Simulation summary

- hexagonal AlSr2Zn3 (space group P-6m2, hexagonal): HSE06 average volume per atom 26.6 Å3/atom
- tetragonal C2N2Nb3Zr (space group P4/mmm, tetragonal): r2SCAN-L average volume per atom 11.4 Å3/atom
- orthorhombic MgSe4Sn3 (space group Cmmm, orthorhombic): CAM-B3LYP average volume per atom 26.9 Å3/atom
- tetragonal Cd4Se5Sn (space group I-4, tetragonal), +2% equibiaxial strain in (001): SG4 average volume per atom 30.1 Å3/atom
- trigonal Ba3N8O6P6 (space group P-3, trigonal): r²SCAN average volume per atom 13.1 Å3/atom [experiment: volume 13.03 Å³/atom (297 K, diffraction)]
- cubic CaF6Ge (space group Fm-3m, cubic), pressure: 4 GPa: SG4 average volume per atom 15.8 Å3/atom
- orthorhombic germanium dichloride (space group P212121, orthorhombic): rVV10 average volume per atom 27.0 Å3/atom
- HfZnAl2 (space group I4/mmm): PBEsol average volume per atom 16.9 Å3/atom
- hexagonal B4TaY (space group P6/mmm, hexagonal): LDA average volume per atom 9.9 Å3/atom
- hexagonal CSi5 (space group P-6m2, hexagonal): HISS average volume per atom 16.4 Å3/atom
- trigonal SeTeZn2 (space group P3m1, trigonal), pressure: 0.5 GPa: HISS average volume per atom 25.4 Å3/atom
- CuAu-ordered copper indium sulfide, -1.5% equibiaxial strain in (110): LDA average volume per atom 20.1 Å3/atom [experiment: unstrained CuInS2 (I-42d): volume 21.04 Å³/atom (diffraction)]